{"compound": "PtPdSi2", "space_group": "#26", "method": "PBEsol", "mean atomic volume [Å3/atom]": 15}
{"compound": "Ni2Pt", "space_group": "Immm", "method": "PET-OMat-S (machine-learned potential)", "mean atomic volume [Å3/atom]": 13}
{"compound": "cubic perovskite barium zirconium oxide", "system": "+1% uniaxial strain along [111]", "method": "GW (G0W0@PBE)", "computed E_g (direct) [eV]": 4.702, "measured": "unstrained BaZrO3 (cubic perovskite, Pm-3m): smallest direct gap = 4.86 eV (UV-visible transmittance)"}
{"compound": "Hf4Ta3", "space_group": "Imm2", "system": "at 12 GPa", "method": "AM05", "mean atomic volume [Å3/atom]": 18}